DFT results

[DFT (LDA)] CoNi2, (0001)-oriented film, about 12 Å thick ({111} on the underlying cubic axes), with Fe for the outermost Ni: total magnetic moment per atom = 1.54 μB/atom
[HISS] KMnCl3 (P21/m), (001) surface, 8.0 Å film (remark: not the ground state): total magnetic moment per atom = 1.00 μB/atom
[r²SCAN+rVV10] Na2Li2IrO4 (C2/m), (001) surface, 12.0 Å film: total magnetic moment per atom = 0.11 μB/atom
[DFT-HSE06] MnPdP(1 0 0) surface (P4/nmm), 9.1 Å film: total magnetic moment per atom = 1.09 μB/atom
[DFT-PBEsol] MnSbS2Cl(0 1 0) surface (Pnma), 3.8 Å film (remark: not the ground state): total magnetic moment per atom = 1.00 μB/atom
[r²SCAN+rVV10] TlCoBiCl6(11-20) surface (P312), 10.0 Å film: total magnetic moment per atom = 0.33 μB/atom
[DFT-r2SCAN] Co3Ga2Al(1 1 0) surface (P4/mmm), 4.0 Å film: total magnetic moment per atom = 0.69 μB/atom
[vdW-DF-C09] Na2CrF4(0 1 0) surface (P21/c), 9.4 Å film: total magnetic moment per atom = 0.57 μB/atom
[TASK] FePt3(0001) surface (P63/mmc), 8.9 Å film: total magnetic moment per atom = 1.24 μB/atom
[DFT-HSE06] Ru2CoNi2Al5 (P4/mmm): total magnetic moment per atom = 0.07 μB/atom
[GAM] Ti2FeCoSb2(1 1 0) surface (I-42d), 4.1 Å film (remark: doubtful): total magnetic moment per atom = 0.17 μB/atom
[DFT-HSE06] CoAs2O6(10-11) surface (P-31m), 9.1 Å film (remark: not the ground state): total magnetic moment per atom = 0.33 μB/atom
[DFT-HSE06] CoCuC8N12 (Cmmm) (remark: not the ground state; doubtful: the run may have ended in a false, metastable or unconverged electronic or spin state): total magnetic moment per atom = 0.05 μB/atom
[DFT-HSE06] Ag3MnF7(0 1 0) surface (Cm), 10.6 Å film: total magnetic moment per atom = 0.27 μB/atom
[DFT-PBEsol] PdNiF2 (R-3m), (11-20) surface, 5.7 Å film: total magnetic moment per atom = 0.39 μB/atom
[DFT-PBEsol] Fe6IrPtAl8 (I4/mmm): total magnetic moment per atom = 0.19 μB/atom
[WC] MgYCo4 (F-43m): total magnetic moment per atom = 0.78 μB/atom
[DFT-r2SCAN] barium manganese fluoride (BaMnF4) (Cmc21), (0 1 0) surface plane, 15.1 Å film (remark: not the ground state): total magnetic moment per atom = 0.83 μB/atom
[DFT-PBEsol] Fe4Pt5Ni(1 1 0) surface (P4/mmm), 7.6 Å film: total magnetic moment per atom = 1.45 μB/atom
[DFT-PBEsol] Cr2TeO6 (P42/mnm), (001) surface, 13.7 Å film: total magnetic moment per atom = 0.44 μB/atom
[DFT-PBEsol] ZnReF6(11-20) surface (R-3), 12.9 Å film: total magnetic moment per atom = 0.38 μB/atom
[DFT-r2SCAN] Zr2Fe8SiGe3 (Amm2): total magnetic moment per atom = 1.38 μB/atom
[DFT-r2SCAN] MnCo3 (R-3m) (remark: doubtful: the result may owe much to the strain of another method's geometry): total magnetic moment per atom = 2.06 μB/atom [observed: Co0.75Mn0.25 (alloy, Fm-3m): saturation moment per atom = 0.5 μB (magnetisation)]
[r²SCAN+rVV10] FeCoNi2 (P-3m1): total magnetic moment per atom = 1.52 μB/atom